First-principles data

Calculations on CsCaTaO4 (space group P4/nmm) with r²SCAN yield an atomic volume of 16.0 Å^3/atom.

With r²SCAN, we obtain for PaB12 (space group Fm-3m) an atomic volume of 8.1 Å^3/atom.

With r²SCAN, we obtain for tetragonal ZrZnAl2 (space group P4/mmm) an atomic volume of 16.7 Å^3/atom.

With r²SCAN, we obtain for BaPd3Al2 (space group P6/mmm) an atomic volume of 19.3 Å^3/atom.

Calculations on cubic ScZr2Tc (space group Fm-3m) with r²SCAN yield an atomic volume of 19.8 Å^3/atom.

With r²SCAN, we obtain for Li2TlLuO4 (space group Pmc21) an atomic volume of 12.0 Å^3/atom.

With r²SCAN, we obtain for RaAu (space group Pm-3m) an atomic volume of 34.5 Å^3/atom.

Measurements on K2Zr(BO3)2 (R-3m) find a volume of 12.83 Å³/atom (diffraction). With HSE, we obtain for rhombohedral K2Zr(BO3)2 (space group R-3m) an atomic volume of 13.1 Å^3/atom.

With r²SCAN, we obtain for monoclinic MgBeF4 (space group C2/m) an atomic volume of 15.2 Å^3/atom.

Calculations on cubic Er3Sc (space group Pm-3m) with r²SCAN yield an atomic volume of 29.1 Å^3/atom.

Calculations on orthorhombic Cs2CuAs (space group Cmcm) with r²SCAN yield an atomic volume of 35.0 Å^3/atom.

As measured, GeI2 (P-6m2) has a volume of 32.94 Å³/atom (diffraction). With r2SCAN+D4, we obtain for CdI2-type GeI2 (space group P-3m1) an atomic volume of 36.2 Å^3/atom.